DFT-PBE predicts that tetragonal Ti2ZrSr3O9 (P4/mmm) has a volume of 13 Å³ per atom.

MEAM (force field) gives orthorhombic Ni5Pt (Cmmm) (uniaxial strain ε = -1% along [001]) a volume of 12 Å³ per atom.

DFT-PBE predicts that monoclinic Si4C3Ge (Cm) (uniaxial strain ε = -3% along [100]) has a volume of 13 Å³ per atom.

DFT (LDA) predicts that monoclinic Sn4Ni3 (C2/m) (external pressure of 1.5 GPa) has a volume of 17 Å³ per atom. In experiments on Sn4Ni3 (C2/m) at ambient pressure, the volume is 17.86 Å³/atom (diffraction).

PBE+D3 gives trigonal BiSrSbO6 (P312) (external pressure of 10 GPa) a volume of 14 Å³ per atom.

MACE-MPA-0+D3(BJ) (machine-learned potential) gives monoclinic TaLaPb2O6 (C2/m) a volume of 15 Å³ per atom.

MACE-MPA-0 (machine-learned potential) predicts that tetragonal BiCa4SbO (I4mm) has a volume of 27 Å³ per atom.

DFT-r2SCAN gives InGa3Al2N6 (Cm) (+2% biaxial strain in the (001) plane) a volume of 12 Å³ per atom.